Task: estimate the DFT (PBEsol) result for InGaS3 (P6_1) (under uniaxial strain of -4.5% in the [0001] direction).
Answer: theoretical bandgap 2.06 eV
In experiments on unstrained InGaS3 (P61), the band gap is 2.73 eV (imaging spectroscopic ellipsometry).

Task: estimate the DFT (PBEsol) result for NbSn (I4/mmm).
Answer: theoretical bandgap 0.00 eV

Q: What does HSE12 give for TiAg2Al (P4/mmm)?
A: The theoretical bandgap is 0.00 eV.

Task: estimate the B1WC result for CFN (Imm2).
Answer: theoretical bandgap 7.55 eV

Q: What does hybrid DFT (HSE06) give for YCu2Sn2 (P4/nmm) (+2% biaxial strain in the (001) plane)?
A: The theoretical bandgap is 0.00 eV.

Q: What does DFT (r2SCAN) give for K2TiBr4I2 (C2/m)?
A: The theoretical bandgap is 1.56 eV.

Q: What does hybrid DFT (HSE06) give for CuPN2 (I-42d) (under uniaxial strain of -2.4% in the [001] direction)?
A: The theoretical bandgap is 3.33 eV.

Q: What does DFT (PBEsol) give for ordered Ga0.4Al0.6N (Imm2) (applied [001]–[100] shear of +4.5%)?
A: The theoretical bandgap is 2.87 eV.
When Ga0.4Al0.6N (alloy, wurtzite, P63mc) is measured, the band gap is 4.72 eV (film, 295 K, optical transmission).

Q: What does PBE0@PBE give for Ga2AlP3 (Cm) (+2% equibiaxial strain in (010), other strain components zero)?
A: The theoretical bandgap is 2.72 eV.

Task: estimate the HSEsol result for NiIr2Cu3 (Pmmm).
Answer: theoretical bandgap 0.00 eV

Task: estimate the M06-SX result for strontium peroxide (C2/c) (applied [010]–[001] shear of +1.5%).
Answer: theoretical bandgap 5.57 eV

Task: estimate the hybrid DFT (HSE06) result for Gd3Sn7 (Cmmm).
Answer: theoretical bandgap 0.00 eV

Q: What does DFT (r2SCAN) give for LiCoN (Pmn2_1) (+4.5% equibiaxial strain in (010))?
A: The theoretical bandgap is 0.00 eV.

Task: estimate the SOGGA result for Ir4Rh2NiAl7 (C2/m).
Answer: theoretical bandgap 0.00 eV

Task: estimate the hybrid DFT (HSE06) result for BaMg2P2O8 (P-3).
Answer: theoretical bandgap 6.68 eV

Q: What does hybrid DFT (HSE06) give for InSc2Al4N7 (R3m) (on the lattice of InGa2Al4N7)?
A: The theoretical bandgap is 2.98 eV.

Q: What does hybrid DFT (HSE06) give for cubic double perovskite Sr2CrTaO6 (FM spin arrangement)?
A: The theoretical bandgap is 3.65 eV.

Q: What does hybrid DFT (HSE06) give for TmCuGe (P6_3mc)?
A: The theoretical bandgap is 0.00 eV.

Task: estimate the hybrid DFT (HSE06) result for Cd2Hg2ZnSe3S2 (Cm) (+2% biaxial strain in the (100) plane).
Answer: theoretical bandgap 0.99 eV

Q: What does LAK give for Hf2SnS3Se3 (P3m1)?
A: The theoretical bandgap is 0.75 eV.

Task: estimate the DFT-LDA result for Ca5Ga2P4 (Cmce).
Answer: theoretical bandgap 0.00 eV

Task: estimate the r2SCAN+SOC result for HfV2N2 (Immm) (at the lattice parameters of HfTi2N2).
Answer: theoretical bandgap 0.00 eV

Task: estimate the DFT-LDA result for V2WC2 (Cmc2_1).
Answer: theoretical bandgap 0.00 eV

Task: estimate the DFT (PBEsol) result for Sc2VAsO8 (I-4) (under uniaxial strain of +1% in the [001] direction).
Answer: theoretical bandgap 2.49 eV

Q: What does DD-PBE0 give for C18H8N4O2 (C2/m) (under uniaxial strain of -1% in the [100] direction)?
A: The theoretical bandgap is 3.66 eV.

Task: estimate the DFT-LDA result for Ga4Al4Se7S (P3m1) (+4.5% equibiaxial strain in (0001), other strain components zero).
Answer: theoretical bandgap 0.16 eV

Task: estimate the DFT (r2SCAN) result for Nb5MoCo4 (P4/mmm) (-1.5% biaxial strain in the (001) plane).
Answer: theoretical bandgap 0.00 eV

Q: What does r2SCAN+SOC give for Ir4Pt6Ni2CuAu3 (P1) (6 GPa)?
A: The theoretical bandgap is 0.00 eV.

Q: What does HSE06+D3(BJ) give for Zr3S2Te4 (P3m1)?
A: The theoretical bandgap is 0.00 eV.

Q: What does HSE06@PBE give for MgSn5O6 (P4mm) (at 3 GPa)?
A: The theoretical bandgap is 0.60 eV.

Task: estimate the DFT (r2SCAN) result for Pt2NiSi (Fmmm).
Answer: theoretical bandgap 0.00 eV

Q: What does DFT (PBEsol) give for Mn2PdAl3 (P4/mmm) (spin-restricted)?
A: The theoretical bandgap is 0.00 eV.